{"formula": "Nb2O5", "sg": "Pbam", "case": "-0.5% uniaxial strain along [010]", "xc": "DFT (r2SCAN)", "average transverse strain [%]": 0.351}
{"formula": "Hf1 O8 Si2 Zr1", "sg": "No. 119", "case": "+4.5% (001) biaxial strain", "xc": "HSE03", "calculated Eg^dir [eV]": 6.153}
{"formula": "F9 Fe1 K3 Ni2", "sg": "No. 194", "xc": "DFT (r2SCAN)", "highest spin magnetic moment among all atomic sites [μB]": 3.650}
{"formula": "cubic Ag2O", "sg": "Pn-3m", "xc": "DFT (PBE)", "volume per atom [Å³ per atom]": 19, "expt.": "volume = 17.98 Å³/atom (diffraction)"}
{"formula": "Fe3 Mn1", "sg": "No. 25", "case": "-0.8% (010) biaxial strain", "xc": "DFT (PBE)", "calculated band gap Eg [eV]": 0.0}
{"formula": "I1 Tl1", "sg": "No. 194", "xc": "hybrid DFT (HSE06)", "calculated band gap Eg [eV]": 3.3, "expt.": "I1 Tl1 (Cmcm): band gap = 2.8 eV"}
{"formula": "TaWMo2N4", "sg": "P3m1", "case": "-1% uniaxial strain along [0001]", "xc": "DFT (PBEsol)", "volume per atom [Å³ per atom]": 10}
{"formula": "ordered Na₀.₅Li₀.₅S", "sg": "No. 156", "case": "+0.75% (0001) biaxial strain", "xc": "DFT (PBEsol)", "perpendicular strain ε⊥ along the (0001) normal [%]": -0.257}
{"formula": "Hf1 O6 Pb2 Zr1", "sg": "No. 160", "case": "ε = +1.6% along [0001], all other strain components zero", "xc": "DFT (r2SCAN)", "calculated band gap Eg [eV]": 3.6}
{"formula": "wurtzite InAs", "sg": "No. 186", "case": "+0.5% (0001) biaxial strain", "xc": "DFT (r2SCAN)", "volume per atom [Å³ per atom]": 29, "expt.": "unstrained InAs (F-43m): volume = 27.79 Å³/atom (diffraction)"}
{"formula": "Lu1 O3 Sc1", "sg": "No. 156", "case": "under uniaxial strain of -3% in the [11̄00] direction", "xc": "PET-OMat-S (machine-learned potential)", "energy difference ΔE with respect to the unstrained lattice [meV/atom]": -0.535, "uniaxial stress σ (positive in tension) [GPa]": -0.304}
{"formula": "Ca1 O3 Zn2", "sg": "No. 156", "xc": "SevenNet-0 (machine-learned potential)", "compression modulus [GPa]": 102}
{"formula": "C1 O8 Si2 Sn1", "sg": "No. 156", "xc": "SevenNet-l3i5 (machine-learned potential)", "E_form [eV/atom]": -1.8}
{"formula": "Pt2 Sn1", "sg": "No. 194", "case": "at a pressure of 10 GPa", "xc": "PET-OMat-S (machine-learned potential)", "volume per atom [Å³ per atom]": 17}
{"formula": "Cu5NiSn2", "sg": "Amm2", "case": "at 2.5 GPa", "xc": "DFT (PBEsol)", "density of states at the Fermi level [states/eV per atom]": 0.379}
{"formula": "Ba4 In1 Nb1 O8", "sg": "No. 12", "case": "(100)-plane biaxial strain: +3%, cell clamped out of plane", "xc": "DFT (PBE)", "remark": "doubtful", "directional harmonic mean hole mass ⟨1/mh*⟩⁻¹ [m₀]": 1.988}